B3LYP predicts that Al3As2Sb in I-4m2 has a calculated band gap of 2.4 eV.
DFT-HSE06 gives Sn3Ti2O10 in P4_2/mnm a calculated band gap of 3.4 eV.
DFT-PBEsol gives ZnV2O6 in C2 a calculated band gap of 2.5 eV. Measurements on it find an optical gap of 2.09 eV (from a Tauc plot for an indirect gap, at an unstated temperature, by diffuse reflectance, on a powder).
WC predicts that magnesium sulphide (MgS) in P6_3mc (at 3 GPa) has a calculated band gap of 3.5 eV.
HSE06@PBE gives Ba2H3NO6 in P-62m a calculated band gap of 4.7 eV.
DFT-PBEsol gives vacancy-ordered double perovskite cesium hexaiodoplatinate a calculated band gap of 0.4 eV. When it is measured, the optical gap is 1.3 eV (powder, UV-vis-NIR with integrating sphere).
DFT-HSE06 gives pyrite-type magnesium fluoride (at 20 GPa) a calculated band gap of 10.5 eV. Experimentally, MgF2 (P42/mnm) at ambient pressure has a band gap of 12.4 eV (reflectance).
revPBE gives a sheet of CdZnBr4 a calculated band gap of 3.6 eV.